Simulation summary

formula	experimental value	method	formation enthalpy [eV per atom]
orthorhombic rhodium monogermanide	formation enthalpy -113.8 kJ/mol (direct synthesis calorimetry)	PBE	-0.5